Computed values

Task: estimate the r2SCAN+D3(BJ) result for SnSi4C5 [P3m1].
Answer: volume per atom 11.3 Å3/atom

Task: estimate the PET-MAD-S 1.6 (machine-learned potential) result for tetragonal Ru5Nb2Ta2Ti [P4/mmm, no. 123].
Answer: volume per atom 15.6 Å3/atom

Task: estimate the GGA-PBE result for tetragonal NaInO [P4/mmm, no. 123].
Answer: volume per atom 17.5 Å3/atom

Q: What does MACE-MPA-0 (machine-learned potential) give for HfNbGeO6 [Imm2]?
A: The volume per atom is 10.6 Å3/atom.

Task: estimate the PET-MAD-S 1.6 (machine-learned potential) result for rhombohedral WZrLi2O6 [R3, no. 146].
Answer: volume per atom 10.7 Å3/atom

Q: What does PET-OMAD-S (machine-learned potential) give for trigonal TaZr2HfN4 [P3m1, no. 156]?
A: The volume per atom is 11.3 Å3/atom.

Q: What does WC give for cubic LiZn [Pm-3m, no. 221]?
A: The volume per atom is 14.2 Å3/atom.
In experiments on LiZn (Fd-3m), the volume is 15.14 Å³/atom (diffraction).

Task: estimate the GGA-PBEsol result for rhombohedral Pd3FeZr2 [R-3m, no. 166].
Answer: volume per atom 16.3 Å3/atom

Task: estimate the PET-OMAD-S (machine-learned potential) result for tetragonal ScInSe2 [I4/mcm, no. 140].
Answer: volume per atom 25.8 Å3/atom

Q: What does GGA-PBE give for BaSr2Ti2SnO9 [P3m1]?
A: The volume per atom is 13.0 Å3/atom.

Q: What does RPBE give for trigonal NiAs2O6 [P-31m, no. 162]?
A: The volume per atom is 10.6 Å3/atom.

Q: What does LDA+U give for K2CaC2O6 [R-3m]?
A: The volume per atom is 12.8 Å3/atom.
Experimentally, K2CaC2O6 (R-3m) has a volume of 13.83 Å³/atom (diffraction).

Task: estimate the PET-MAD-S 1.6 (machine-learned potential) result for tetragonal ZnMgTe2 [P-4m2, no. 115].
Answer: volume per atom 31.0 Å3/atom

Q: What does GGA-PBEsol give for tetragonal SnTiPb2O6 [I4mm, no. 107]?
A: The volume per atom is 12.9 Å3/atom.

Q: What does PET-MAD-S 1.6 (machine-learned potential) give for triclinic H2ZnSO5 [P-1, no. 2] (remark: doubtful)?
A: The volume per atom is 9.8 Å3/atom.
Experiment gives H2ZnSO5 (C2/c) a volume of 9.83 Å³/atom (diffraction).

Task: estimate the PW91 result for K2SnCl6 [Fm-3m] (+2.4% uniaxial strain along [110]).
Answer: volume per atom 30.1 Å3/atom
In experiments on unstrained K2SnCl6 (Fm-3m), the volume is 27.45 Å³/atom (diffraction).

Q: What does GGA-PBE give for tetragonal MgNa4Te2Cl2 [I4/mmm, no. 139]?
A: The volume per atom is 26.4 Å3/atom.

Q: What does GGA-PBE give for t-zirconium(IV) oxide (+2.4% biaxial strain in the (001) plane)?
A: The volume per atom is 12.0 Å3/atom.
In the lab, unstrained ZrO2 (P42/nmc) shows a volume of 11.13 Å³/atom (diffraction).

Q: What does MACE-MPA-0 (machine-learned potential) give for SnGeSi2O8 [P3]?
A: The volume per atom is 18.4 Å3/atom.

Task: estimate the CHGNet 0.3.0 (machine-learned potential) result for tetragonal niobium monoarsenide (NbAs) [I41md, no. 109].
Answer: volume per atom 17.9 Å3/atom
Measurements on NbAs (I41md) find a volume of 17.39 Å³/atom (diffraction).

Task: estimate the LDA result for α-CsCl [Pm-3m] (+1.5% biaxial strain in the (001) plane).
Answer: volume per atom 31.7 Å3/atom
Measurements on unstrained CsCl (Pm-3m) find a volume of 35.04 Å³/atom (diffraction).

Task: estimate the LDA result for D019 V3Sn [P63/mmc] (at 8 GPa).
Answer: volume per atom 14.0 Å3/atom
Measurements on V3Sn (P63/mmc) at ambient pressure find a volume of 15.99 Å³/atom (diffraction).

Task: estimate the SevenNet-l3i5 (machine-learned potential) result for tetragonal VHfO4 [I41md, no. 109].
Answer: volume per atom 11.6 Å3/atom

Q: What does GGA-PBE give for monoclinic AgW3 [P2/m, no. 10] (+0.5% biaxial strain in the (001) plane)?
A: The volume per atom is 16.5 Å3/atom.